{"compound": "MoSSe", "space_group": "P-6m2", "method": "PBE+D3(BJ)", "remark": "doubtful", "static dielectric constant": 14}
{"compound": "Na4IrO4", "space_group": "I4/m", "system": "15 GPa", "method": "GGA-PBEsol", "lowest optical-branch frequency at the BZ center (negative for an imaginary mode) [cm-1]": 156.2}
{"compound": "Na2PbSiO4", "space_group": "Pmmm", "method": "PBE+D3(BJ)", "formation energy from the elements [eV/atom]": -1.5}
{"compound": "rutile-type ZrO2", "space_group": "P42/mnm", "method": "r²SCAN", "volume [Å^3/atom]": 13, "measured": "ZrO2 (P21/c): volume 11.74 Å³/atom (diffraction)"}
{"compound": "K2BiNbO6", "space_group": "Fm-3m", "method": "GGA-PBE", "volume [Å^3/atom]": 14}
{"compound": "KCoO4", "space_group": "I4_1/a", "method": "AM05", "electron effective mass m* [m₀]": 2.37}
{"compound": "NaCdP", "space_group": "P63mc", "method": "PBE+D3(BJ)", "calculated min. direct gap [eV]": 0.193}
{"compound": "ordered NiGe0.5Si0.5", "space_group": "Pmn2_1", "method": "GGA-PBEsol", "cell parameter a [Å]": 3.372, "lattice constant b [Å]": 5.251, "lattice parameter c [Å]": 5.634, "calculated density [g/cm^3]": 7.262, "average nearest-neighbor distance ⟨dNN⟩ [Å]": 2.295, "minimum first-shell distance around Ge [Å]": 2.334}
{"compound": "Zn3S2Se", "space_group": "P3m1", "system": "+4.5% equibiaxial strain in (0001)", "method": "PET-OMAD-S (machine-learned potential)", "volume [Å^3/atom]": 22}
{"compound": "GaS", "space_group": "R-3m", "method": "PET-MAD-S 1.6+D3(BJ) (machine-learned potential)", "remark": "without LO-TO splitting", "highest Γ-point phonon frequency [cm-1]": 361, "measured": "GaS (3R rhombohedral R-3m): highest zone-centre phonon 362 cm⁻¹ (film, Raman)"}
{"compound": "WIrCoNi", "space_group": "Pmmm", "method": "GGA-PBEsol", "calculated density [g/cm^3]": 16.44, "average nearest-neighbor distance ⟨dNN⟩ [Å]": 2.572, "cell parameter a [Å]": 3.634, "lattice constant b [Å]": 3.641, "lattice parameter c [Å]": 3.768, "mean W-site bond distance (CN = 12) [Å]": 2.603}
{"compound": "SnGeSe4", "space_group": "Cmmm", "method": "GGA-PBE", "cell parameter a [Å]": 8.993, "lattice constant b [Å]": 9.048, "lattice parameter c [Å]": 3.926, "calculated density [g/cm^3]": 5.272, "average nearest-neighbor distance ⟨dNN⟩ [Å]": 2.628}